{"formula": "CsHF3", "sg": "P21/c", "xc": "DFT-HSE06", "theoretical smallest direct gap [eV]": 4.19, "theoretical E_gap with SO coupling [eV]": 4.16}
{"formula": "C8H10Cd2N4O10S", "sg": "P-1", "xc": "DFT-HSE06", "theoretical smallest direct gap [eV]": 5.23, "theoretical E_gap with SO coupling [eV]": 5.19}
{"formula": "ordered Ba0.5Ca0.5CO3", "sg": "C2/c", "xc": "DFT-HSE06", "theoretical smallest direct gap [eV]": 6.83, "theoretical E_gap with SO coupling [eV]": 6.75}
{"formula": "C8H8Cl2N4Zn", "sg": "Ccce", "xc": "r2SCAN+rVV10", "theoretical smallest direct gap [eV]": 2.49}
{"formula": "C6H8CdN10O4", "sg": "C2/c", "xc": "DFT-HSE06", "theoretical smallest direct gap [eV]": 5.75, "theoretical E_gap with SO coupling [eV]": 5.72}
{"formula": "CdIn2CrCl6", "sg": "I4/m", "xc": "DFT-HSE06", "theoretical smallest direct gap [eV]": 2.88}
{"formula": "BaHgSnS4", "sg": "Ama2", "xc": "GW (G₀W₀@r2SCAN)", "theoretical smallest direct gap [eV]": 3.34, "Z_VBM": 0.76, "Z_CBM": 0.80, "theoretical E_gap with SO coupling [eV]": 3.20, "theoretical smallest direct gap including spin–orbit coupling (SOC) [eV]": 3.33, "observed": "band gap 2.77 eV (powder)"}
{"formula": "Na3GaCr2O6", "sg": "C2/m", "xc": "DFT-HSE06", "theoretical smallest direct gap [eV]": 5.31}
{"formula": "Gd6TcO12", "sg": "R-3", "xc": "DFT-HSE06", "theoretical smallest direct gap [eV]": 1.62}
{"formula": "K3Ce2HgS6", "sg": "C2/m", "xc": "DFT-HSE06", "theoretical smallest direct gap [eV]": 0.53}
{"formula": "C8H9CuN5O3S", "sg": "P-1", "xc": "DFT-HSE06", "theoretical smallest direct gap [eV]": 2.37}
{"formula": "RbCaCeCl6", "sg": "P-31c", "xc": "DFT-HSE06", "theoretical smallest direct gap [eV]": 4.85}